Computed values

[r2SCAN+rVV10] Ca2BiF (P21/c): incompressibility = 44 GPa
[r2SCAN meta-GGA] TlPrTe2 (R-3m, No. 166): incompressibility = 31 GPa
[r2SCAN meta-GGA] Y4CoGe8 (Pmm2, No. 25): incompressibility = 83 GPa
[r2SCAN meta-GGA] HgCd2Te3 (Cmc21, No. 36): incompressibility = 40 GPa
[r2SCAN meta-GGA] B2 FeCo (Pm-3m): incompressibility = 201 GPa [experimental value: bulk modulus = 188 GPa (300 K)]
[r2SCAN meta-GGA] Dy2CO (R-3m, No. 166): incompressibility = 143 GPa
[r2SCAN+rVV10] Sb2TeSe2 (R3m, No. 160): incompressibility = 34 GPa
[r2SCAN+rVV10] ordered In0.75Al0.25P (P-43m, No. 215): incompressibility = 76 GPa
[r2SCAN meta-GGA] Hg3BeTe4 (I-42m, No. 121): incompressibility = 44 GPa
[r2SCAN meta-GGA] Ca2HoBiMn4O12 (Pm, No. 6): incompressibility = 193 GPa
[r2SCAN meta-GGA] CaNb2O4 (Pbcn, No. 60): incompressibility = 160 GPa
[r2SCAN+rVV10] Li3Zn2Sn4 (P63/mmc, No. 194): incompressibility = 48 GPa
[r2SCAN+rVV10] MgZn2S3 (Cmc21): incompressibility = 74 GPa
[r2SCAN meta-GGA] Ra3ZnO4 (R-3c, No. 167): incompressibility = 70 GPa
[GGA-PBEsol] Ti6SnSb (Pm-3): incompressibility = 128 GPa
[r2SCAN+rVV10] Ca2ZnSe3 (Cc, No. 9): incompressibility = 40 GPa
[GGA-PBEsol] CaAgIn4 (Cmcm): incompressibility = 53 GPa
[r2SCAN meta-GGA] CuTiVS4 (Pmma, No. 51): incompressibility = 98 GPa
[r2SCAN meta-GGA] ErHPo (P-6m2, No. 187): incompressibility = 70 GPa
[GGA-PBEsol] Sr2CaTeO6 (P21/c): incompressibility = 117 GPa
[GGA-PBEsol] Hf6N5 (C2/m): incompressibility = 250 GPa
[r2SCAN meta-GGA] Zr2Co2Zn (Immm, No. 71): incompressibility = 141 GPa
[r2SCAN meta-GGA] NaSb (P21/c, No. 14): incompressibility = 22 GPa
[r2SCAN+U] iron(III) selenate (P21/c, No. 14): incompressibility = 52 GPa
[r2SCAN+U] Fe11O12 (P-1, No. 2): incompressibility = 172 GPa
[r2SCAN meta-GGA] Fe3CoAl4 (P4/mmm): incompressibility = 145 GPa
[r2SCAN meta-GGA] Li3Sc5Se8 (R-3m, No. 166): incompressibility = 62 GPa
[r2SCAN+U] huntite-type NdCr3(BO3)4: incompressibility = 190 GPa
[r2SCAN+U] KCuO (I4/mmm, No. 139): incompressibility = 36 GPa
[r2SCAN+rVV10] Ca3SnTe4 (P4/mmm, No. 123): incompressibility = 43 GPa
[r2SCAN meta-GGA] Zn2InCr3S8 (R-3m, No. 166): incompressibility = 89 GPa
[r2SCAN+U] MnSb2O6 (P-31m): incompressibility = 130 GPa